| crystal | symmetry | theory | remark | energy above hull (E_hull) [meV/atom] |
|---|---|---|---|---|
| triclinic NaFe2(SO3)2(OH)·H2O | P-1, #2 | r²SCAN+U+rVV10 | One compound that might be among its lowest competing phases, Fe7S8 (from the Materials Project, space group P3_121, with 45 atoms in its primitive cell), went uncalculated, so the energy above the hull may be too low | 73 |